{"compound": "Pt4Ru4Sb", "space_group": "Cmmm, no. 65", "method": "r²SCAN", "mean linear thermal expansion at 300 K in the full quasi-harmonic approximation by r2SCAN [10⁻⁶/K]": 8.8, "share of the positive part of the expansion at 300 K that modes with a negative Grüneisen parameter cancel, by r2SCAN [%]": 0.0}
{"compound": "CsNiO2", "space_group": "Cmce, no. 64", "method": "PBE+U", "volume [Å³ per atom]": 19.9}
{"compound": "YRuB2", "space_group": "Pnma", "method": "r²SCAN", "net magnetic moment [μB per atom]": 0.00}
{"compound": "Ca3Fe2O5Br2", "space_group": "I4/mmm", "method": "r2SCAN+U", "formation energy [eV per atom]": -2.40}
{"compound": "Al2MgSbSe4", "space_group": "P-3m1, no. 164", "method": "r2SCAN+rVV10", "net magnetic moment [μB per atom]": 0.00}
{"compound": "Mn2WMoO6", "space_group": "P1", "method": "r2SCAN+U", "volume [Å³ per atom]": 11.8}
{"compound": "CrPTi", "space_group": "P-62m, no. 189", "method": "r²SCAN", "net magnetic moment [μB per atom]": 0.09}
{"compound": "NaRbS2Sn", "space_group": "Pnma, no. 62", "method": "HSE06", "computed least direct gap [eV]": 1.21}
{"compound": "YbNiO3", "space_group": "P21/c", "method": "a Pourbaix diagram (r2SCAN+U, with tabulated energies of ions and oxides)", "largest share of its atoms other than O and H that dissolve or leave as gas at pH 0 from 1.23 to 1.8 V [%]": 100, "volume of the solids with oxygen that it turns into where it is least stable at pH 0 from 1.23 to 1.8 V, over its own": 0.0, "largest driving force to decompose in water at pH 0 from 1.23 to 1.8 V [eV per atom]": 0.54}
{"compound": "O6Sr2TaV", "space_group": "I4/m, no. 87", "method": "r2SCAN+U", "density [g/cm³]": 6.71, "energy above competing phases [meV/atom]": -46}
{"compound": "KSe4Sr2Y", "space_group": "Cmmm, no. 65", "method": "r2SCAN+rVV10", "formation energy [eV per atom]": -2.22}
{"compound": "CTa2Zn", "space_group": "P6_3/mmc, no. 194", "method": "r²SCAN", "volume [Å³ per atom]": 14.2}
{"compound": "GdOF", "space_group": "R-3m", "method": "PBE", "net magnetic moment [μB per atom]": 0.00}
{"compound": "AlC2Nb3", "space_group": "P6_3/mmc, no. 194", "method": "r²SCAN", "net magnetic moment [μB per atom]": 0.00}
{"compound": "monopotassium arsenate (KH2AsO4)", "space_group": "Fdd2, no. 43", "measured": "KH2AsO4 (I-42d): formation enthalpy -271.2 kcal/mol, or -1.47 eV/atom (298 K)", "method": "HSE06", "formation energy [eV per atom]": -1.42}
{"compound": "SbSnTa6", "space_group": "Pm-3, no. 200", "method": "PBE", "volume [Å³ per atom]": 18.7}
{"compound": "CsF2Rb", "space_group": "R-3m, no. 166", "method": "DD-r2SCANH with spin-orbit coupling", "computed band gap [eV]": 10.60}
{"compound": "PTaTi", "space_group": "P-62m, no. 189", "method": "r²SCAN", "volume [Å³ per atom]": 14.8}
{"compound": "Cs2ScInF6", "space_group": "Fm-3m", "method": "HSE06", "computed least direct gap [eV]": 5.30}
{"compound": "TaIrSi", "space_group": "F-43m", "system": "compare: structure", "measured": "TaIrSi (Pnma): volume 14.64 Å³/atom (diffraction)", "method": "LDA", "volume in LDA [Å³ per atom]": 16.80, "formation energy in LDA [eV per atom]": -0.729}
{"compound": "F6Mn2Na", "space_group": "Pmn2_1, no. 31", "method": "r²SCAN", "density [g/cm³]": 3.50, "energy above competing phases [meV/atom]": 15, "cohesive energy [eV/atom]": 4.34, "states at Fermi level [per eV per atom]": 0.16}
{"compound": "O6OsSr3", "space_group": "P2_1/c, no. 14", "method": "r²SCAN", "spin polarisation of a current along its best direction [%]": 0.0, "largest altermagnetic splitting [eV]": 0.00, "mean altermagnetic splitting [eV]": 0.000, "lead of the best altermagnetic order over the best other [meV per magnetic atom]": -27.4}
{"compound": "Ca2PbS3", "space_group": "Immm", "method": "r²SCAN", "bulk modulus [GPa]": 60}
{"compound": "CoF6Ru", "space_group": "R-3, no. 148", "method": "r²SCAN", "volume [Å³ per atom]": 12.4}